Within r2SCAN, an As_i× center in InAlPAs in R3m, No. 160 (32-atom cell, from the pure elements) is found to have an energy of formation of 3.23 eV.
Experimentally, bulk InSe (P63/mmc) has a band gap of 1.34 eV (single crystal, 17 K, optical absorption edge). A two-dimensional crystal of β-InSe in P63/mmc, No. 194 (2 layers) was studied in r2SCAN+D3(BJ), where its calculated band gap equals 1.47 eV.